Computed values

Task: estimate the TM result for La4RuAg3 (space group Pmm2) (remark: doubtful: it includes the strain energy of another functional's geometry).
Answer: enthalpy of formation -0.15 eV per atom

Task: estimate the r2SCAN meta-GGA result for In5GaAlN7 (space group R3m, #160).
Answer: ρ 7.882 g/cc, mean nearest-neighbour (NN) spacing 2.239 Å, lattice parameter a 3.191 Å, c lattice constant 55.10 Å and mean distance d_avg of the 6 nearest atoms from the N site 2.264 Å

Q: What does DFT-LDA give for double perovskite Sr2MgReO6?
A: The theoretical band gap is 0.00 eV.

Task: estimate the SevenNet-0 (machine-learned potential) result for CsLi2I3 (space group P-4m2, #115).
Answer: atomic volume 39.3 A^3/atom

Q: What does N12 give for SiC (space group P-4m2, #115) ((001) biaxial strain, ε = -1%)?
A: The near-Fermi-level density of states (DOS, window half-width ≈ 0.2 eV) is 0.174 states/eV per atom, the elastic strain energy is 2.528 meV atom⁻¹ and the mean in-plane stress σ∥ (positive = tensile) is -3.860 GPa.

Task: estimate the r2SCAN meta-GGA result for Y2Pt4ZnGa3 (space group P-4m2, #115).
Answer: lattice parameter a 4.069 Å, c lattice constant 10.99 Å, ρ 11.25 g/cc, mean nearest-neighbour (NN) spacing 2.615 Å, minimum first-shell distance around Y 3.090 Å and distance from Y to its farthest first-shell neighbor 3.454 Å

Task: estimate the DFT (PBEsol) result for Rh3Pb2S2 (space group R-3m) (+0.8% biaxial strain in the (0001) plane).
Answer: atomic volume 18.7 A^3/atom

Q: What does r2SCAN meta-GGA give for Al2Ir (space group I4_1/amd, #141) (constrained to the Al2Cu lattice)?
A: The near-Fermi-level density of states (DOS, window half-width ≈ 0.2 eV) is 0.338 states/eV per atom.

Q: What does r2SCAN meta-GGA give for ZrHfO4 (space group Pmmm, #47)?
A: The hole conductivity effective mass (directional harmonic mean) is 1.942 m₀.

Q: What does revM06 give for AlBNP (space group C2/m, #12) (10 GPa)?
A: The theoretical band gap is 3.44 eV.

Task: estimate the AM05 result for BaY2Hg4 (space group Immm, #71) (remark: doubtful: it includes the strain energy of another functional's geometry).
Answer: enthalpy of formation -0.57 eV per atom

Task: estimate the r²SCAN+D3(BJ) result for Al2GeSe (space group I-42d, #122) ((001) biaxial strain, ε = -1.6%).
Answer: theoretical band gap 1.39 eV

Q: What does DFT (PBEsol) give for NiTa2O6 (space group Cmmm, #65) (remark: not the ground state)?
A: The total magnetic moment per atom is 0.22 μ_B/atom.

Task: estimate the r2SCAN meta-GGA result for Ru6Cd5P (space group Immm).
Answer: enthalpy of formation 0.20 eV per atom

Q: What does rVV10 give for C4H4GaI3N2 (space group P-1, #2) (4 GPa)?
A: The lowest zone-centre optic mode frequency (negative when imaginary) is 32.63 1/cm.

Q: What does HSE06 hybrid DFT give for WNi4Al3 (space group I4/mmm, #139) (remark: doubtful: it includes the strain energy of another functional's geometry)?
A: The enthalpy of formation is -0.40 eV per atom.

Q: What does r2SCAN meta-GGA give for Co2PdSiO4 (space group Fmm2, #42) ((001) biaxial strain, ε = -1.5%)?
A: The lattice parameter a is 6.506 Å, the lattice parameter b is 6.539 Å, the c lattice constant is 8.735 Å, the ρ is 5.656 g/cc, the mean nearest-neighbour (NN) spacing is 1.786 Å and the minimum first-shell distance around O is 1.630 Å.

Task: estimate the r²SCAN+D3(BJ) result for Li2TeF6 (space group P-31m, #162) (33% unlike-species pairs, P-31m ordering) (remark: doubtful: it includes the strain energy of another functional's geometry).
Answer: energy relative to the P-31m ordering with 67% unlike pairs 474.0 meV atom⁻¹

Q: What does PET-OMAD-S (machine-learned potential) give for chalcopyrite CuAlS2 (space group I-42d, #122)?
A: The atomic volume is 18.0 A^3/atom.
Experiment gives CuAlS2 (I-42d) a volume of 18.38 Å³/atom (diffraction).

Q: What does HSEsol give for Cs2SnF4I2 (space group I4/mmm, #139)?
A: The theoretical min. direct gap is 3.868 eV.

Task: estimate the MACE-MPA-0 (machine-learned potential) result for Co2Ag2Cu (space group R3m, #160).
Answer: enthalpy of formation 0.36 eV per atom

Q: What does DFT (PBEsol) give for Cr4Cu2CN (space group Pmm2, #25) (uniaxial strain ∥ [001]: -1.5%)?
A: The near-Fermi-level density of states (DOS, window half-width ≈ 0.2 eV) is 0.715 states/eV per atom, the highest spin moment of any atom is 0.612 μ_B, the elastic strain energy is 2.814 meV atom⁻¹ and the uniaxial tensile stress (negative in compression) is -6.103 GPa.

Task: estimate the HSE06+D3 result for Cl (space group Cmce, #64).
Answer: theoretical min. direct gap 4.414 eV

Task: estimate the PET-MAD-S 1.6 (machine-learned potential) result for BaPbAs (space group P2_1/m, #11).
Answer: lowest zone-centre optic mode frequency (negative when imaginary) 25.30 1/cm

Q: What does r²SCAN0 give for ScSb3Se4TeS (space group Pm) (at 4.5 GPa)?
A: The theoretical band gap is 1.01 eV.

Task: estimate the rev-vdW-DF2 result for Zr3S2Te2Se2 (space group P1) (P1 order with 40% unlike pairs).
Answer: enthalpy of formation -1.31 eV per atom

Q: What does DFT (PBEsol) give for AgBC4PN3 (space group R3m, #160) (uniaxial strain ∥ [11-20]: +2.4%) (remark: doubtful)?
A: The conduction-band effective mass is 3.12 m₀.

Task: estimate the SevenNet-0+D3(BJ) (machine-learned potential) result for PdO2F2 (space group P-1, #2).
Answer: lowest zone-centre optic mode frequency (negative when imaginary) 62.89 1/cm

Q: What does HSE06+D3 give for InSe (space group C2/m, #12) ((100) biaxial strain, ε = -0.5%) (remark: doubtful: the k-points may have missed a band edge, or a crossing of bands)?
A: The theoretical min. direct gap is 2.231 eV.
As measured, unstrained InSe (rhombohedral, R3m) has a smallest direct gap of 1.35 eV.

Task: estimate the r2SCAN meta-GGA result for ZrFeCo4 (space group F-43m, #216) (-3.6% (001) biaxial strain, out-of-plane dimension fixed).
Answer: near-Fermi-level density of states (DOS, window half-width ≈ 0.2 eV) 0.743 states/eV per atom, spin polarization near the Fermi level -54.57 %, highest spin moment of any atom 3.019 μ_B, orbital part of the moment on the most strongly magnetic element 0.069 μ_B, elastic strain energy 45.26 meV atom⁻¹ and mean in-plane stress σ∥ (positive = tensile) -17.47 GPa

Q: What does PET-MAD-S 1.6+D3(BJ) (machine-learned potential) give for Pb2Mg5S4Se3 (space group R3m, #160)?
A: The lowest zone-centre optic mode frequency (negative when imaginary) is -28.84 1/cm.

Task: estimate the r2SCAN meta-GGA result for Pd2AgSn (space group P4/mmm) (remark: doubtful: it relaxed to a cell whose proportions differ from the given one's by over 8%; without LO-TO splitting).
Answer: top zone-centre optical mode 181 1/cm